DFT results

tetragonal KO4I(001) slab (I41/a), 13.0 Å thick film | DFT (LDA) | calculated direct gap Eg,dir 2.554 eV
B2NP (R3m), (11-20) surface, 10.2 Å film | HSEsol (remark: doubtful: the step to a band edge, which was taken from another method's bands, may not hold here) | calculated direct gap Eg,dir 1.548 eV
MoO3-II (P21/m) | DFT-PBEsol | calculated direct gap Eg,dir 2.838 eV [experiment: MoO3 (orthorhombic alpha-MoO3, Pnma): smallest direct gap = 3.2 eV (nanostructure, diffuse reflectance spectroscopy)]
rhombohedral Sb2STe2 (R3m) | DFT (LDA) | calculated direct gap Eg,dir 0.435 eV
monoclinic Ga3AlP2As2(010) slab (Cm), 7.9 Å thick film | DFT-PBE | calculated direct gap Eg,dir 1.569 eV
orthorhombic Mg2CdZn2Te5(010) slab (Imm2), 8.9 Å thick film | DFT-HSE06 | calculated direct gap Eg,dir 2.728 eV
zinc-blende SnGe(110) slab, 10.8 Å thick hydrogen-passivated film | DFT-PBE | calculated direct gap Eg,dir 0.349 eV
B2 CsCl(110) slab, 17.3 Å thick film | HSE06@PBE | calculated direct gap Eg,dir 5.676 eV [experiment: bulk CsCl (Pm-3m): band gap = 8.4 eV (approximate, exciton absorption not clearly separated, optical absorption)]